First-principles data

Ag3TaS2Te2 (Cmm2) was studied in DFT-PBE, where its formation energy equals -0.39 eV/atom. An atomically thin sheet of ordered GeSb2Se1.5Te2.5 (Cm) (1 monolayer) was studied in rev-vdW-DF2, where its formation energy equals -0.10 eV/atom. TiTaC2 (R-3m) was studied in PET-OMAD-S (machine-learned potential), where its formation energy equals -0.88 eV/atom. Within PET-OMat-S (machine-learned potential), Ga2Al2P3N (I-42m) is found to have a formation energy of -0.51 eV/atom. Cd3SSeTe (P3m1) was studied in SevenNet-0 (machine-learned potential), where its formation energy equals -0.56 eV/atom. Within optB88-vdW, ZrAsBr (P3m1) is found to have a formation energy of -1.11 eV/atom. Within PET-MAD-S 1.6 (machine-learned potential), PtPdTe4 (P2_1/c) is found to have a formation energy of -0.27 eV/atom. Within vdW-DF2, an atomically thin sheet of InSbTe3 (R3m) (1 monolayer) (remark: doubtful: it includes the strain energy of another functional's geometry) is found to have a formation energy of 0.02 eV/atom. Within DFT-PBEsol, NbCoNiSi2 (I-4m2) is found to have a formation energy of -0.63 eV/atom. Within DFT (LDA), ScInN2 (P4/mmm) is found to have a formation energy of -1.10 eV/atom. Hf4Ni7Ge6 (Im-3m) was studied in DFT (r2SCAN) (remark: doubtful: it includes the strain energy of another functional's geometry), where its formation energy equals -0.58 eV/atom. Ge2HfSiN4O2 (P1) was studied in DFT-PBE, where its formation energy equals -1.09 eV/atom. CdHg2S3 (Cmc2_1) was studied in PET-OMat-S+D3(BJ) (machine-learned potential), where its formation energy equals -0.35 eV/atom. Within revPBE, TaNbO5 (Pmc21) (remark: doubtful: it includes the strain energy of another functional's geometry) is found to have a formation energy of -2.62 eV/atom. Within DFT-PBEsol, ordered CuGaS1.5Se0.5 (C2) is found to have a formation energy of -0.57 eV/atom. FeB-type YNi (Pnma) was studied in DFT (r2SCAN) (remark: doubtful: it includes the strain energy of another functional's geometry), where its formation energy equals -0.40 eV/atom. CdPb (P-6m2) was studied in PW91, where its formation energy equals 0.06 eV/atom. rock-salt magnesium selenide (Fm-3m) was studied in MACE-MPA-0+D3(BJ) (machine-learned potential), where its formation energy equals -1.33 eV/atom. In experiments on it, the formation enthalpy is -293 kJ/mol (powder, tabulated experimental enthalpy). Within MACE-MPA-0 (machine-learned potential), ordered Mg0.25Zn0.75S (P-43m) is found to have a formation energy of -0.96 eV/atom. Zr4AgCu (C2/m) was studied in SevenNet-0 (machine-learned potential), where its formation energy equals -0.09 eV/atom. rock-salt lanthanum monoarsenide was studied in DFT-PBE, where its formation energy equals -1.57 eV/atom. Experiment gives it a formation enthalpy of -73 kcal/mol, or -1.58 eV/atom (NaCl structure). Ta3Ge4Si2 (C222) was studied in DFT-PBE (remark: doubtful: it includes the strain energy of another functional's geometry), where its formation energy equals -0.28 eV/atom. Within DFT-PBEsol, NiGe (nickel monogermanide) (R-3m) is found to have a formation energy of -0.14 eV/atom. Within PBE+D3(BJ), a sheet of In6Se5S (Cm) (1 layer) is found to have a formation energy of -0.44 eV/atom. Within LAK, NaBa2ReO6 (Fm-3m) is found to have a formation energy of -2.57 eV/atom. An atomically thin sheet of ordered Sn0.5Si0.25Ge0.25Se1.5S0.5 was studied in DFT-PBE, where its formation energy equals -0.27 eV/atom. ordered Cd0.75Hg0.25Se0.75S0.25 (Pm) was studied in PBE+D3(BJ) (remark: doubtful: it includes the strain energy of another functional's geometry), where its formation energy equals -0.46 eV/atom. Within DFT-PBEsol, Sn3Si2Ge (I-4m2) is found to have a formation energy of 0.13 eV/atom. Cs6Cl5Br (Cmmm) was studied in DFT-PBE (remark: doubtful: it includes the strain energy of another functional's geometry), where its formation energy equals -1.91 eV/atom. A sheet of RhAsI (P3m1) (1 layer) was studied in PBE+D3(BJ), where its formation energy equals -0.08 eV/atom. Within DFT (r2SCAN), Tl2TiF6 (P-3m1) is found to have a formation energy of -3.00 eV/atom. Within DFT-PBE, SrRh2Ge2 (I4/mmm) is found to have a formation energy of -0.77 eV/atom.